[r²SCAN, from the optical spectrum] Sn2Pr [Cmmm]: Drude plasma energy ħω_p = 3.16 eV
[r²SCAN+rVV10, from the optical spectrum] YLi2Si2 [I4/mmm]: Drude plasma energy ħω_p = 3.88 eV
[r²SCAN, from the optical spectrum] Li2Cs2As [P-3m1]: Drude plasma energy ħω_p = 1.87 eV
[r²SCAN, from the optical spectrum] Mn3NbHf2 [P21/m], wavelength: 633, thickness: 10: Drude plasma energy ħω_p = 2.84 eV
[r²SCAN, from the optical spectrum] Cu5Sn2Te7 [C2]: Drude plasma energy ħω_p = 2.31 eV
[r²SCAN, from the optical spectrum] Li2MgIn [Fm-3m]: Drude plasma energy ħω_p = 6.72 eV
[r²SCAN, from the optical spectrum] Ti3MoNi [R3m]: Drude plasma energy ħω_p = 2.71 eV
[r²SCAN+rVV10, from the optical spectrum] La5Te5S2 [C2/m]: Drude plasma energy ħω_p = 1.65 eV
[r²SCAN, from the optical spectrum] Ga2Cu2Ca [I4/mmm]: Drude plasma energy ħω_p = 6.60 eV
[r²SCAN, from the optical spectrum] Zr3N2 [R-3c]: Drude plasma energy ħω_p = 3.07 eV
[r²SCAN, from the optical spectrum] Ag8Pd4Ba [I4/mmm]: Drude plasma energy ħω_p = 4.76 eV
[r²SCAN+rVV10, from the optical spectrum] TaS2 [P-6m2]: Drude plasma energy ħω_p = 2.26 eV; vs experiment: TaS2 (P63/mmc): plasma energy 2.98 eV (single crystal, in the basal plane, in-plane reflectivity)
[PBEsol, from the optical spectrum] Hg5Pb [Pmmn], wavelength: 532, thickness: 10: Drude plasma energy ħω_p = 6.69 eV
[r²SCAN, from the optical spectrum] WTiN2 [P4/mmm]: Drude plasma energy ħω_p = 8.89 eV
[r²SCAN, from the optical spectrum] Nb4GaSe8 [F-43m]: Drude plasma energy ħω_p = 0.95 eV
[r²SCAN, from the optical spectrum] Ti4TaC4 [I4/m]: Drude plasma energy ħω_p = 3.72 eV
[r²SCAN+rVV10, from the optical spectrum] Bi3Cu2Sb3O14 [R-3m]: Drude plasma energy ħω_p = 0.54 eV
[r²SCAN, from the optical spectrum] AlCoFe2 [Immm]: Drude plasma energy ħω_p = 6.01 eV
[r²SCAN, from the optical spectrum] Al2MnSi [P63/mmc]: Drude plasma energy ħω_p = 3.09 eV
[r²SCAN, from the optical spectrum] W2Si [Fddd]: Drude plasma energy ħω_p = 3.36 eV
[r²SCAN, from the optical spectrum] Cu2TmGe2 [I4/mmm]: Drude plasma energy ħω_p = 4.73 eV
[r²SCAN, from the optical spectrum] Co2AlB2 [Cmmm]: Drude plasma energy ħω_p = 3.69 eV
[r²SCAN, from the optical spectrum] Sc3TiN4 [Pm-3m]: Drude plasma energy ħω_p = 4.42 eV
[r²SCAN, from the optical spectrum] BaCaPd [P21/c]: Drude plasma energy ħω_p = 2.04 eV
[r²SCAN, from the optical spectrum] Ta2Hf2C3 [C2/m]: Drude plasma energy ħω_p = 4.04 eV
[r²SCAN, from the optical spectrum] Be2Ir3Pr [P6/mmm]: Drude plasma energy ħω_p = 5.33 eV
[r²SCAN, from the optical spectrum] Fe14CoGa [Cmmm], wavelength: 633, thickness: 10: Drude plasma energy ħω_p = 4.96 eV
[r²SCAN, from the optical spectrum] NiNbAs [Pnma]: Drude plasma energy ħω_p = 2.19 eV
[PBEsol, from the optical spectrum] protactinium monocarbide [Fm-3m], wavelength: 555, thickness: 200: Drude plasma energy ħω_p = 6.21 eV
[r²SCAN, from the optical spectrum] HoMnGe [Pnma]: Drude plasma energy ħω_p = 1.22 eV
[r²SCAN+rVV10, from the optical spectrum] GeNbTe6 [C2/m]: Drude plasma energy ħω_p = 2.25 eV
[r²SCAN, from the optical spectrum] NiTa2B2 [Immm]: Drude plasma energy ħω_p = 4.59 eV